First-principles data

HSEsol predicts that orthorhombic Li2GeO3 (Imm2) has a calculated lowest direct bandgap of 4.827 eV. In the lab, Li2GeO3 (Cmc21) shows an optical gap of 6.0 eV.
r2SCAN+D3(BJ) predicts that trigonal Al6Te2Se3S (P3m1) (under biaxial strain of +1% in the (0001) plane) has a calculated lowest direct bandgap of 1.857 eV.
evGW0@r2SCAN predicts that tetragonal Al4GaN5 (I-4) (+3% uniaxial strain parallel to [110]) has a calculated lowest direct bandgap of 5.205 eV.
AM05 predicts that rhombohedral Zn3MgS2Se2 (R3m) has a calculated lowest direct bandgap of 1.581 eV.
AM05 predicts that PbMgYTaO6 (F-43m) has a calculated lowest direct bandgap of 3.164 eV.
DFT-HSE06 gives trigonal Na2CaSe2 (P-3m1) (using the CaAg2Se2 cell parameters) a calculated lowest direct bandgap of 3.787 eV and a hole eff. mass (directional harmonic avg.) of 1.107 m_0.
DFT-PBEsol gives Ca3V2O8 (C2/m) (-2.25% uniaxial strain along [010]) a calculated lowest direct bandgap of 3.604 eV. Experiment gives unstrained Ca3V2O8 (R3c) a band gap of 3.55 eV (powder, UV-vis diffuse reflectance).
RS-DDH predicts that monoclinic InCs2Sb (P2_1/m) has a calculated lowest direct bandgap of 0.970 eV.